First-principles data

According to r2SCAN+D3(BJ), a two-dimensional structure of rhombohedral molybdenum disulphide (2-layer-thick film) has a ⟨d_NN⟩ of 2.401 angstrom, a height difference Δz between the highest and lowest atoms of 9.284 angstrom and an average layer-to-layer distance of 6.175 angstrom.
According to DFT-LDA, Bi substituting for Si (next to 4 C) in GeSi2C2Sn (space group P3m1) (1 in 8) has a DOS within ~0.4 eV of E_F of 0.138 states/eV per atom.
According to DFT (r2SCAN), a neutral As-on-Ag antisite in Ca3Ag3PAs2 (space group P3) (27-atom cell, from the pure elements) (remark: doubtful: it includes the strain energy of another functional's geometry) has a defect formation enthalpy ΔH_f of 1.68 eV.
At the DFT (PBEsol) level, the (110) surface of zinc-blende ZnS (7.6-Å-thick slab) shows an E_vac − E_VBM of 6.05 eV. When the (110) surface of ZnS (F-43m) is measured, the ionisation energy is 7.5 eV ((110) face, photoemission).
According to DFT (PBE), Au5Ba (space group No. 191) has a DOS within ~0.4 eV of E_F of 0.394 states/eV per atom.
According to DFT (r2SCAN), a neutral Si vacancy (next to 1 Si and 3 Sn) in SnSi3 (space group R-3m) (32-atom cell) has an average displacement of first-nearest-neighbor atoms away from the defect site of -0.280 angstrom and a largest displacement of a host atom of 0.411 angstrom.
At the r2SCAN+rVV10 level, a neutral H interstitial in hexagonal HgO (space group P3121) (24-atom cell, O-rich) (remark: doubtful: it includes the strain energy of another functional's geometry) shows a defect formation enthalpy ΔH_f of -0.09 eV.
At the RPBE level, H substituting for O (site 3 of 4) in LiTi2O4 (space group Imm2) (1 in 20) (remark: doubtful: it includes the strain energy of another functional's geometry) shows a substitution energy E_sub of 4.78 eV.
According to DFT (r2SCAN), a sheet of HfZrS3Te (space group Cm) (2 layers) (remark: doubtful: the gap is so narrow that the bands may be crossed or inverted) has a computed lowest direct band-gap energy E_dir of 0.248 eV.
At the SCAN level, the (010) surface of Zn2Na2S3 (space group No. 14) (7.1-Å-thick slab) (remark: doubtful: it includes the strain energy of another functional's geometry) shows a surface energy of 0.41 J m-2.
According to PET-OMat-S (machine-learned potential), the (11-20) surface of Si2CGe (space group R3m) (5.3 Å film) has a surface energy of 1.20 J m-2.
According to DFT-LDA, PbMgSeTe (space group No. 160) has an elastic modulus C13 of 41.92 GPa, an elastic modulus C33 of 85.21 GPa, an elastic modulus C44 of 38.52 GPa, a ν (Hill average) of 0.278, a v_L (polycrystal) of 3.731 km/s and a polycrystalline transverse sound velocity of 2.069 km/s.
At the DFT (PBE) level, the (010) surface of WNbGe2Si2 (space group No. 38) (9.4-Å-thick slab) shows an E_vac − E_F of 4.20 eV.
At the DFT (PBE) level, a neutral P vacancy (VP) (site 3 of 4) in ordered Ga0.6Al0.4P0.8As0.2 (space group No. 8) (30-site supercell) shows a computed widest gap in the density of states around E_F of 0.823 eV and a computed energy gap between occupied and unoccupied states of 0.000 eV.
According to PET-MAD-S 1.6 (machine-learned potential), ordered GaP0.4As0.4Sb0.2 (space group No. 8) has a min. optical phonon freq. at Γ (imag. as negative) of 63.75 cm^-1.
At the DFT (PBE) level, Tl3AsSeS2 (space group No. 8) shows a volume per atom of 30.3 Å3/atom.